Computed values

At the DFT-PBEsol level, trigonal ordered Mg0.25Cd0.25Zn0.5S (space group P3m1) shows a calculated smallest direct gap of 1.611 eV.
According to PW91, a (111) slab of fcc cobalt (d_slab = 16.2 Å) has a density of states within about 0.2 eV of the Fermi level of 1.053 states/eV per atom, a spin polarisation near the Fermi level of -70.80 % and a largest spin moment on one atom of 1.779 μB.
According to DFT-PBEsol, a (11-20) slab of trigonal Sn2GePb (space group P3m1) (d_slab = 9.2 Å) has a work function of 3.99 eV.
At the DFT-PBEsol level, orthorhombic Ba2CdAs2 (space group Cmc21) shows a lattice constant a of 4.556 Å, a lattice constant b of 17.18 Å, a lattice constant c of 8.033 Å, a density of 5.674 g/cm³, a mean distance to the nearest neighbour of 2.929 Å and a shortest distance between two atoms of 2.721 Å. As measured, it has a = 4.592, b = 17.405, c = 8.053 Å (single crystal, single-crystal X-ray diffraction, on the paper's own axes).
According to DFT-PBEsol, hexagonal CoNb3S6 (space group P6322) has an energy of formation of -1.15 eV/atom.
According to PBE+D3, monoclinic Li3AlGa2O6 (space group C2/m) has an energy of mixing from LiGaO2 and LiAlO2 in the P4/mmm structure of 4.085 meV/atom and a highest zone-centre vibration of the computed cell of 713.4 cm⁻¹.
At the DFT-PBEsol level, rhombohedral InScZnO4 (space group R3m) shows an energy of formation of -2.23 eV/atom.
According to rev-vdW-DF2, a 2D form of alpha-germanium monosulfide (2-layer-thick film) has an electron affinity of 3.71 eV. Measurements on GeS (Pnma) find an electron affinity of 4.11 eV (photoemission ionisation energy minus band gap).
At the DFT-PBEsol level, orthorhombic ordered AgInTe0.5Se1.5 (space group Fmm2) shows a volume of 28.6 Å³/atom.
According to r2SCAN+rVV10, cubic SnPb3Te4 (space group Pm-3m) has a shear modulus (Hill average) of 28.11 GPa, a Young's modulus (Hill average) of 69.88 GPa, a highest zone-centre vibration of the computed cell of 82.16 cm⁻¹, a Poisson's ratio (Hill average) of 0.243, a longitudinal speed of sound in a polycrystal of 3.274 km/s and a transverse speed of sound in a polycrystal of 1.908 km/s.
According to DFT-PBE, Ag2CuNiAu4Sn4 (space group C2/m) has a volume of 19.8 Å³/atom.
According to DFT-r2SCAN, KCu4S3 (space group P4/mmm) has a density of states within about 0.4 eV of the Fermi level of 0.514 states/eV per atom.
According to DFT-PBE, a (110) slab of B1 indium nitride (d_slab = 6.6 Å) has a calculated band gap of 0.00 eV. Experiment gives bulk InN (P63mc) a band gap of 0.7 eV (300 K, direct).
According to DFT-r2SCAN, HfZr3C4 (space group Pm-3m) has a density of states within about 0.4 eV of the Fermi level of 0.132 states/eV per atom, a shear modulus (Hill average) of 177.8 GPa, a Young's modulus (Hill average) of 425.8 GPa and an energy of mixing from HfC and ZrC in the Fm-3m structure of 3.339 meV/atom.
At the DFT (LDA) level, a 2D form of monoclinic SnPtS4 (space group P2/m) (2-layer-thick film) shows an ionization energy of 6.26 eV.
At the DFT (LDA) level, a neutral N vacancy (next to 1 Al and 3 Ga) in GaAlNP (space group P3m1) (36-atom cell, from the pure elements) (remark: doubtful: it includes the strain energy of another functional's geometry) shows a defect formation energy of 3.59 eV.
According to DFT-r2SCAN, In substituting for Ti in Ba2ZrTiO6 (space group Pmm2) (1 in 4) has a lattice constant a of 4.147 Å, a lattice constant b of 8.212 Å, a lattice constant c of 4.182 Å, a mean distance from the doped site to its 5 nearest neighbours of 2.164 Å and a change in volume per atom of 1.797 %.
According to MACE-MPA-0 (machine-learned potential), In4Ga4Se6TeS (space group Amm2) has a highest zone-centre vibration of the computed cell of 306.0 cm⁻¹.
At the DFT-PBEsol level, a (010) slab of orthorhombic TiNbSi4 (space group Amm2) (d_slab = 5.3 Å) shows a work function of 4.60 eV.
According to DFT-PBE, a (11-20) slab of rhombohedral PdAu (space group R-3m) (d_slab = 4.2 Å) has a density of states within about 0.2 eV of the Fermi level of 1.026 states/eV per atom.
According to DFT (LDA), trigonal AgCuAl (space group P3m1) has a density of states within about 0.4 eV of the Fermi level of 0.313 states/eV per atom.
According to PBE+D3(BJ), Si substituting for Al in CuPt-ordered GaAlAs2 (space group R3m) (1 in 7) has a calculated widest gap near the Fermi level of 0.881 eV and a calculated gap between filled and empty levels of 0.000 eV.
At the PBE+D3(BJ) level, Se substituting for Cl (2-fold site) in HfCl4 (space group P-1) (1 in 24) shows a substitution energy of 2.78 eV.
At the DFT-HSE06 level, orthorhombic ordered Al0.25In0.5Ga0.25Te (space group I222) (remark: doubtful: it includes the strain energy of another functional's geometry) shows an energy of mixing from In3GaTe4 and Al3GaTe4 in the I-42m structure of 70.89 meV/atom.